Computed values

hexagonal diamond Sn / HSE06 / average volume per atom: 35.2 Å³/atom [expt.: Sn (I41/amd): volume 27.05 Å³/atom (diffraction)]
W3TiC4 [Cmmm, #65] / PBEsol / average volume per atom: 10.1 Å³/atom
Ba2AsCl [R-3m, #166] / PET-OMAD-S (machine-learned potential) / formation energy per atom: -1.70 eV/atom
NaHSe [P2_1/m, #11] / r2SCAN+D3(BJ) (remark: doubtful) / directionally averaged hole effective mass (harmonic mean): 0.689 m_e
ordered Hf0.5Zr0.5O2 [P-4m2, #115], SL with (m, n) = (1, 1) / r2SCAN / calculated bandgap energy: 4.85 eV
ordered Mg0.5Zn0.5O [Pmc2_1, #26] / PBEsol (remark: without LO-TO splitting) / highest Γ-point phonon frequency: 544 cm^-1
BaMg3Te4 [Pm-3m, #221] / HSE06 / average volume per atom: 31.6 Å³/atom
TiNbCu4 [Immm, #71] / r2SCAN+D3(BJ)-ATM / average volume per atom: 13.1 Å³/atom
Y2CuAgSn [Amm2, #38], pressurized to 6 GPa / r2SCAN / longest Ag–neighbour distance in the first coordination sphere: 2.979 Å / relative volume variation: -6.750 %
PtAlSn [F-43m] / PBEsol+SOC / formation energy per atom: -0.65 eV/atom
ZnCd4In2S8 [I-4m2, #119] / HSE06 / calculated bandgap energy: 2.20 eV
NaKHgTe [F-43m, #216] / PET-OMat-S (machine-learned potential) / isotropic shear modulus μ (Hill approximation): 5.78 GPa / E_Hill: 15.56 GPa / C11: 31.39 GPa / C12: 9.70 GPa / C44: 3.68 GPa / Poisson's ratio from the Hill-averaged bulk and shear moduli: 0.347
KYIn2I5Cl [P1] / PBEsol / bulk modulus B: 12 GPa
Ti3Ag [Pm-3n, #223] / r2SCAN-L / average volume per atom: 16.9 Å³/atom [expt.: Ti3Ag (P4/mmm): volume 17.31 Å³/atom (diffraction)]
Ca4Ru [Pm-3m] / PET-OMat-S (machine-learned potential) / formation energy per atom: 0.16 eV/atom
Zr5TaPd2Zn4 [I4/mmm, #139] / PET-MAD-S 1.6 (machine-learned potential) / formation energy per atom: -0.33 eV/atom
ordered CdS0.2Te0.8 [R3m, #160] / HSE03+SOC / calculated bandgap energy: 0.66 eV
BaYCuSe3 [Cmcm], -2% biaxial strain in the (001) plane / PBEsol / frequency of the lowest Γ-point optical mode (negative values denote imaginary frequencies): 48.26 cm^-1
Ga2AlN2P [P3m1, #156] / PBEsol / formation energy per atom: -0.49 eV/atom
ordered LiMg0.5Zn0.5 [Fm-3m, #225] / HSE06 / C44: 33.88 GPa / Poisson's ratio from the Hill-averaged bulk and shear moduli: 0.259
Ga2GeTe [I-42d, #122] / PET-OMat-S (machine-learned potential) / C44: 33.62 GPa / Poisson's ratio from the Hill-averaged bulk and shear moduli: 0.236 / vL (polycrystal): 3.862 km s⁻¹ / vt (polycrystal): 2.270 km s⁻¹ / Debye temperature ΘD from the average sound velocity: 247.3 K
Ga2AlP2As [I-4m2, #119], under biaxial strain of -2.25% in the (001) plane, other dimensions fixed / PBEsol / elastic strain energy: 13.58 meV/atom / average in-plane normal stress (+ tensile, − compressive): -4.577 GPa
B3N2As [I-4m2, #119], pressurized to 5 GPa / r2SCAN+rVV10 / average volume per atom: 8.0 Å³/atom
BiSbOS2 [Ima2, #46] / vdW-DF3-opt1 / average volume per atom: 21.0 Å³/atom
Ba4Cd2BiAs3 [Cm, #8] / PBEsol / isotropic shear modulus μ (Hill approximation): 20.66 GPa / E_Hill: 52.36 GPa / highest Γ-point phonon frequency of the simulation cell: 162.4 cm^-1 / enthalpy of mixing ΔH_mix from the Cmc21 end members Ba2CdBi2 and Ba2CdAs2: 6.531 meV/atom / Poisson's ratio from the Hill-averaged bulk and shear moduli: 0.267 / vL (polycrystal): 3.277 km s⁻¹
TaPt2 [Immm, #71] / HSE06 (remark: doubtful: it includes the strain energy of another functional's geometry) / formation energy per atom: -0.90 eV/atom
Hf2Mo [Cmcm] / r2SCAN (remark: without LO-TO splitting) / highest Γ-point phonon frequency: 192 cm^-1
SrSiN2 [I-42d, #122] / r2SCAN+rVV10 / electron effective mass: 1.06 m_e
CuAgAl2Se2Te2 [P1, #1] / r2SCAN / directionally averaged hole effective mass (harmonic mean): 0.380 m_e / highest Γ-point phonon frequency of the simulation cell: 350.8 cm^-1 / enthalpy of mixing ΔH_mix from the Cc end members CuAlSeTe and AgAlSeTe: 8.963 meV/atom
RbKCaH4 [I4mm, #107] / RPA@r2SCAN / formation energy per atom: -0.43 eV/atom
Bi2ScAlO6 [R3, #146], (0001) in-plane biaxial strain of +0.75% / r2SCAN / average volume per atom: 12.6 Å³/atom
KNaYScTe4 [P2/m, #10] / AM05 (remark: doubtful: it includes the strain energy of another functional's geometry) / formation energy per atom: -1.23 eV/atom